CuCrO2 (P63/mmc), +1.5% biaxial strain in the (0001) plane; PBEsol; lattice parameter a: 3.009 Å; c: 11.21 Å; density: 5.575 g/cm^3; mean distance to the closest neighbouring atom: 1.871 Å; shortest Cr–neighbor distance in the first coordination shell: 1.990 Å; maximum first-shell bond length around chromium: 1.990 Å [lab value: unstrained CuCrO2 (P63/mmc): a = 2.974, c = 11.4 Å (diffraction)]
Ba3ZrTi2O9 (Pmm2); r²SCAN; lattice parameter a: 4.078 Å; lattice constant b: 12.10 Å; c: 4.159 Å; density: 6.012 g/cm^3; mean distance to the closest neighbouring atom: 2.124 Å; shortest Zr–neighbor distance in the first coordination shell: 2.039 Å
PtNiCu2Al6 (P3m1), +1% biaxial strain parallel to (0001); r²SCAN; lattice parameter a: 4.177 Å; c: 9.879 Å; density: 6.037 g/cm^3; mean distance to the closest neighbouring atom: 2.435 Å; shortest Pt–neighbor distance in the first coordination shell: 2.501 Å; maximum first-shell bond length around platinum: 2.861 Å
WC-type MoC; r²SCAN; lattice parameter a: 2.914 Å; c: 2.821 Å; density: 8.640 g/cm^3; mean distance to the closest neighbouring atom: 2.196 Å [lab value: a = 2.896 Å (γ, hexagonal), density = 8.7 g/cm³ (γ, hexagonal)]
VMnAl2 (P4/mmm), +1.5% biaxial strain in the (001) plane; PBEsol; lattice parameter a: 2.731 Å; c: 7.183 Å; density: 4.953 g/cm^3; mean distance to the closest neighbouring atom: 2.601 Å; shortest Mn–neighbor distance in the first coordination shell: 2.563 Å; maximum first-shell bond length around manganese: 2.731 Å
RbNaIrF6 (P312); PBEsol; lattice parameter a: 5.736 Å; c: 5.839 Å; density: 4.139 g/cm^3; mean distance to the closest neighbouring atom: 2.082 Å
Ni2In3 (P-3m1); r²SCAN; lattice parameter a: 4.383 Å; c: 5.302 Å; density: 8.692 g/cm^3; mean distance to the closest neighbouring atom: 2.627 Å [lab value: a = 4.39 Å (experimental value quoted from a crystallographic compilation)]
Ti4CN3 (Cmmm); r²SCAN; lattice parameter a: 6.028 Å; lattice constant b: 8.531 Å; c: 3.011 Å; density: 5.266 g/cm^3; mean distance to the closest neighbouring atom: 2.121 Å; shortest Ti–neighbor distance in the first coordination shell: 2.108 Å